HgCd3S2Se2 (P3m1) was studied in SevenNet-0 (machine-learned potential), where its cell volume per atom equals 28.3 Å³/atom.
FeTeSe (Pmn21) (-1% biaxial strain in the (001) plane) was studied in PET-OMat-S (machine-learned potential), where its cell volume per atom equals 18.6 Å³/atom.
Within MACE-MPA-0 (machine-learned potential), MgZnSc4O8 (F-43m) is found to have a cell volume per atom of 12.2 Å³/atom.
Within PET-OMAD-S (machine-learned potential), NiAs-type PtSb (biaxially strained by -2% in the (112̄0) plane) is found to have a cell volume per atom of 20.3 Å³/atom. When unstrained PtSb (P63/mmc) is measured, the volume is 20.10 Å³/atom (diffraction).